Computed values

Measurements on Ti (P63/mmc) find a volume of 17.66 Å³/atom (diffraction).
Q: What does GGA-PBE give for Ti (titanium) [Fm-3m, #225]?
A: The volume per atom is 17.5 Å³ per atom.